DFT results

Zn3O (Pmc21) was studied in r2SCAN, where its V/N equals 13.3 A^3/atom.

Cr3Ru13Si16 (R3) was studied in r2SCAN, where its V/N equals 12.9 A^3/atom.

SrSc₂S₄ (No. 11) was studied in r2SCAN, where its V/N equals 24.3 A^3/atom. Measurements on SrSc2S4 (Pnma) find a volume of 21.44 Å³/atom (diffraction).

Within r2SCAN, CaZnUO5 (P21/m) is found to have a V/N of 12.5 A^3/atom.

SrV₃NSe₄ (No. 59) was studied in HSE06, where its V/N equals 20.3 A^3/atom.

Within r²SCAN+U+rVV10, Sn₂VO₆ (No. 31) is found to have a V/N of 11.3 A^3/atom.

ferric oxide (No. 24) was studied in r²SCAN+U, where its V/N equals 11.0 A^3/atom. When Fe2O3 (R-3c) is measured, the volume is 10.06 Å³/atom (diffraction).

BaMnSb2 (I4/mmm) was studied in r2SCAN, where its V/N equals 31.0 A^3/atom. Experiment gives BaMnSb2 (I4/mmm) a volume of 31.22 Å³/atom (diffraction).

Within r²SCAN+rVV10, Mo₅NiP₂ (No. 81) is found to have a V/N of 13.8 A^3/atom.

Ca₃LaGaSb₄ (No. 11) was studied in r2SCAN, where its V/N equals 31.0 A^3/atom.

NiPd₄ (No. 164) was studied in r2SCAN, where its V/N equals 14.3 A^3/atom.

Within r2SCAN, KTiCd₅ (No. 129) is found to have a V/N of 24.7 A^3/atom.